{"formula": "AgHg2AsBr2", "sg": "I-42d", "xc": "DFT (r2SCAN)", "volume [Å³/atom]": 30.9}
{"formula": "Li2ZnCl4", "sg": "Fd-3m", "xc": "r²SCAN+rVV10", "volume [Å³/atom]": 19.2, "measured": "volume = 19.77 Å³/atom (diffraction)"}
{"formula": "Ge2P2S6", "sg": "C2/m", "xc": "r²SCAN+rVV10", "volume [Å³/atom]": 22.4}
{"formula": "Ti5N4H", "sg": "R-3m", "xc": "DFT (r2SCAN)", "volume [Å³/atom]": 9.4}
{"formula": "Ta2CN", "sg": "P63/mmc", "xc": "DFT (r2SCAN)", "volume [Å³/atom]": 11.1}
{"formula": "BaTi3S6", "sg": "R-3", "xc": "DFT (LDA)", "volume [Å³/atom]": 22.1}
{"formula": "Cd4BeS5", "sg": "I-4", "xc": "hybrid DFT (HSE06)", "volume [Å³/atom]": 22.7}
{"formula": "delta-Cd(IO3)2", "xc": "r²SCAN+D4", "volume [Å³/atom]": 15.6, "measured": "volume = 15.86 Å³/atom (diffraction)"}
{"formula": "HfNbTe", "sg": "P4/nmm", "case": "no spin", "xc": "vdW-DF3-opt2", "volume [Å³/atom]": 22.8}
{"formula": "ZrGe", "sg": "Fm-3m", "xc": "r²SCAN+rVV10", "volume [Å³/atom]": 20.3}
{"formula": "Na2MgHgSn2", "sg": "P4/mmm", "xc": "r²SCAN+rVV10", "volume [Å³/atom]": 24.1}
{"formula": "Ti2ZnAl5", "sg": "I4/mmm", "xc": "DFT (r2SCAN)", "volume [Å³/atom]": 15.3}